In the lab, LiAsSe2 (Cc) shows a volume of 21.74 Å³/atom (100 K, diffraction). According to PBE+D2, LiAsSe2 (Cc) has a V/N of 20.7 Å3/atom.
At the HSE06 level, CdTi2SnO6 (No. 146) shows a theoretical energy band gap of 2.38 eV.
At the PBEsol level, Pb2HfTiO6 (No. 107) (at 2.5 GPa) shows a direction-averaged hole mass m_h (harmonic mean) of 0.490 m_e.
In experiments on WS2 (P63/mmc), the smallest direct gap is 1.98 eV (300 K, A exciton transition energy, exciton binding not added). According to MS2, WS2 (P63/mmc) has a theoretical direct band gap of 1.902 eV.
According to LAK, InGaAs2 (No. 166) has a DOS near E_F (about ±0.2 eV) of 0.516 states/eV per atom.
At the r2SCAN level, Ge6SeTe5 (No. 8) (-2% biaxial strain in the (001) plane) shows a direction-averaged hole mass m_h (harmonic mean) of 0.186 m_e, a total energy per atom referenced to zero strain of 3.907 meV atom⁻¹ and a direction-averaged in-plane stress σ_ip (positive for tension) of -1.085 GPa.
According to GFN1-xTB (tight binding), Mo2S3Se (P3m1) (+1.2% uniaxial strain along [11-20]) (remark: doubtful: it relaxed to a cell whose proportions differ from the given one's by over 8%) has a V/N of 18.6 Å3/atom.
According to PW91, a two-dimensional crystal of bismuth triiodide (BiI3) has an EA of 3.86 eV.